Calculated properties

r2SCAN+rVV10 predicts that rhombohedral InYSe2 [R-3m, #166] has a formation energy from the elements of -1.5 eV/atom.
r2SCAN+rVV10 gives the (001) surface of KBaBe3P3 [P4/nmm] a work function Φ of 1.8 eV.
DD-r2SCANH with spin-orbit coupling predicts that tetragonal TaLuO4 [I41/a, #88] has a DD-r2SCANH minimum direct gap minus fundamental gap of 0.13 eV.
r2SCAN predicts that GaAs grown at 700 °C (anion share 0.4) with Cd at a doping level of 10^17 cm⁻³ has a log₁₀ of the free-hole density n_h in cm⁻³ of 16.97, an acceptor level above the valence band maximum of 0.0278 eV and a supersaturation expressed as a chemical potential difference of -0.737 eV.
BEEF-vdW gives monoclinic ScLu2O3Cl3 [C2/m, #12] a D_calc of 5.38 g/cm^3.
DFT (r2SCAN) gives hexagonal InCu [P6/mmm, #191] an atomic volume of 18 A^3/atom.
DFT (r2SCAN) gives C15 Ir2Ca [Fd-3m, #227] a D_calc of 13.23 g/cm^3, a cohesive energy of 5.96 eV/atom and a N(E_F) of 0.595 per eV per atom.
DFT-PBEsol gives LaAl6 [Cmmm] a net spin moment of 0.0 μB/atom.
DFT (r2SCAN) predicts that rhombohedral CuNdO2 [R-3m, #166] has a D_calc of 5.78 g/cm^3 and a decomposition energy (negative if stable) of 37 meV atom⁻¹.
DFT (r2SCAN) gives α-CdSO4 [Pmn21] an atomic volume of 12 A^3/atom. Measurements on CdSO4 (Pmn21) find a volume of 12.12 Å³/atom (diffraction).
hybrid DFT (HSE06) gives orthorhombic CdCs2P2O7 [Pnma, #62] a net spin moment of 0.0 μB/atom.
DFT (r2SCAN) predicts that cubic TlAuY (110) [F-43m, #216] has a surface energy per unit area of 1.0 J m⁻².